Calculated properties

Formula	Symmetry	Case	experiment	Theory	Remark	Result
NiAg	I41/amd	-	-	PBE	-	calculated band gap 0.00 eV
fcc Ir	-	-	volume = 14.15 Å³/atom (diffraction)	r2SCAN	-	volume 14.2 Å³/atom
Sr₂ZnN₂	I4/mmm, No. 139	-	-	PBEsol	-	bulk modulus 73 GPa
ZrMoN₂	P6̄m2, No. 187	-	-	r2SCAN	-	density of states within about 0.2 eV of the Fermi level 0.351 states/eV per atom; mean Fermi velocity 2.547 10⁵ m/s; shear modulus (Hill average) 143.7 GPa; Young's modulus (Hill average) 370.6 GPa; elastic constant C11 498.5 GPa; elastic constant C12 184.1 GPa
Si₂CSn	Fmm2, No. 42	+1% [001] uniaxial strain	-	r2SCAN	-	lattice constant a 3.670 Å; lattice constant b 8.925 Å; lattice constant c 9.160 Å; density 4.137 g/cm³; mean distance to the nearest neighbour 1.997 Å; shortest distance from C to its first shell of neighbours 1.920 Å
Ag	Fm3̄m, No. 225	-	volume = 17.06 Å³/atom (diffraction)	optB88-vdW	-	volume 18.2 Å³/atom
rock salt CaSe	Fm3̄m, No. 225	-	band gap = 3.85 eV (NaCl type, single crystal, 2 K, indirect, X conduction band to Γ valence band)	r2SCAN	-	calculated band gap 2.54 eV
hcp Os	-	(0001) plane strained biaxially by +1.6%	-	PBEsol	-	strain normal to the (0001) plane -0.856 %
NiAg3	P-6m2	-	-	PET-OMat-S (machine-learned potential)	-	volume 16.0 Å³/atom
ScAlIn₂	P4/mmm, No. 123	-	-	PET-OMAD-S (machine-learned potential)	-	transverse speed of sound in a polycrystal 2.393 km/s; elastic Debye temperature 291.1 K
NbTa₂VC₄	P4/mmm, No. 123	lattice parameters set to HfTa₂VC₄ values	-	PBE	-	density of states within about 0.2 eV of the Fermi level 0.477 states/eV per atom
carobbiite (KF)	-	-	bulk modulus = 30.2 GPa (NaCl structure)	PBE	-	bulk modulus 29 GPa
B₆P	R3̄m, No. 166	-	band gap = 3.3 eV (boron carbide type, 300 K, indirect, E perpendicular to c, optical absorption)	HSE06@PBE	-	calculated band gap 3.25 eV
CaPd₂Ge₂	I4/mmm, No. 139	-	-	PBEsol	-	bulk modulus 99 GPa
ordered In₀.₅Ga₀.₅N	P3m1, No. 156	-	In0.5Ga0.5N (alloy, wurtzite, P63mc): band gap = 1.75 eV (film, 295 K, optical absorption)	HSE03	-	calculated band gap 1.22 eV
B2 ScAg	-	+1% [001] uniaxial strain	-	r2SCAN	-	resistivity from phonons at 300 K (in the basal plane) 19.23 μΩ cm; resistivity from phonons at 300 K (along c) 19.57 μΩ cm; electron-phonon coupling constant λ 0.380; electrons' mean free path at 300 K 5.345 nm
B2NP	P-4m2	-1.5% biaxial strain in the (001) plane	-	PBEsol	-	elastic constant C13 135.9 GPa; elastic constant C33 515.0 GPa; elastic constant C44 250.8 GPa; energy relative to the unstrained cell 6.332 meV/atom; mean in-plane stress, positive in tension -8.053 GPa; Poisson's ratio (Hill average) 0.166
rutile RuO₂	-	+1% [001] uniaxial strain	unstrained RuO2 (P42/mnm): volume = 10.46 Å³/atom (diffraction)	SevenNet-l3i5 (machine-learned potential)	-	volume 10.8 Å³/atom
calcite (CaCO₃)	-	uniaxial ε_[0001] = +3%, ε⊥ = 0	-	LDA	doubtful	mean electron mass 1.79 m_e
TiCd	P4/nmm, No. 129	-	-	PBEsol	-	density of states within about 0.2 eV of the Fermi level 0.613 states/eV per atom; mean Fermi velocity 3.581 10⁵ m/s; Drude plasma energy (mean over directions) 4.297 eV; Drude plasma energy (in the basal plane) 4.496 eV; Drude plasma energy (along c) 3.867 eV; resistivity times mean free path, ρλ (mean over directions) 14.52 10⁻¹⁶ Ω m²
Na₄Cl₃F	Pm3̄m, No. 221	-	-	LDA	doubtful: it includes the strain energy of another functional's geometry	energy of mixing from NaCl and NaF in the Fm-3m structure 92.22 meV/atom
ordered Ge₀.₂₅Si₀.₇₅	P4̄m2, No. 115	(110) plane strained biaxially by +1.2%	-	PBE0	-	calculated band gap 1.64 eV
Zr	Fm3̄m, No. 225	-	-	LDA	-	density of states within about 0.2 eV of the Fermi level 1.432 states/eV per atom; mean Fermi velocity 5.093 10⁵ m/s; Drude plasma energy (mean over directions) 6.926 eV; resistivity times mean free path, ρλ (mean over directions) 5.644 10⁻¹⁶ Ω m²
L1₁-ordered PtCu	-	-	-	revPBE	-	energy of formation -0.17 eV/atom